Compound, Symmetry, System, Theory, Calculated band gap [eV], lab value
HfCrNb2C4, #12, ferromagnetic (010) sheets with alternating magnetization, r2SCAN, 0.0, -
zirconium orthogermanate, #65, -, r2SCAN, 2.0, -
SiO2, P1, "+2% uniaxial strain along [100], other dimensions held", GLLB-SC, 10.3, unstrained SiO2 (phase not stated): band gap 9.0 eV (indirect)
C2N4O4Te3, #15, under 3 GPa pressure, MN12-SX, 0.9, -
C10H10Cl2CdN6O2, #2, (001) in-plane biaxial strain of -1.2%, TASK, 3.2, -
Ca2LaInS4, #10, (001) in-plane biaxial strain of +1.2%, r2SCAN0, 1.3, -
WMo2Ni, #166, -, optB88-vdW, 0.0, -
ZrTa5Si4, #83, -, PBEsol, 0.0, -
Rb4ZnCdGeSn, #8, "Cm chemical order, 67% hetero-pairs", B1WC, 1.0, -
NaO2Br, C2/c, on the lattice of NaO2Cl, HSE06, 3.1, -
Ge6SnSe8, R-3, -, r2SCAN+rVV10, 0.6, -
PtCu, #198, -, HSE06, 0.0, -
graphite (carbon), #194, "ε = +1.5% along [1-100], all other strain components zero", HSE06, 0.0, "unstrained C (graphite, P63/mmc): band gap 0.0 eV (0 K)"
BaSbO3, #12, -, LDA, 0.4, "BaSbO3 (breathing-distorted cubic perovskite, Fm-3m): smallest direct gap 2.54 eV (powder, 300 K, diffuse reflectance spectroscopy)"
TaAu2, Immm, -, AM05, 0.0, -
Fe2NiRhGe8, #71, -, HSE06, 0.0, -
C2CuN2Se2, #12, -, r2SCAN, 0.0, -
Y3IrCuNiAl3, #174, -, LDA, 0.0, -
orthorhombic germanium(II) sulfide, -, [010]–[001] shear strain: +1.8%, PBE0-1/3, 2.9, "unstrained GeS (orthorhombic distorted rocksalt, Pnma): band gap 1.7 eV"
MnIr3Al2, #164, +−+− spin arrangement, N12, 0.0, -
In3VO4, #44, -, r2SCANh, 1.5, -
V3S, I-42m, -, HSE06, 0.0, -
RuCo8, #139, with the lattice vectors of RuIr8, PBEsol+DMFT, 0.0, -
Ba2SrHf3O9, #123, under 4.5 GPa pressure, PBEsol, 3.7, -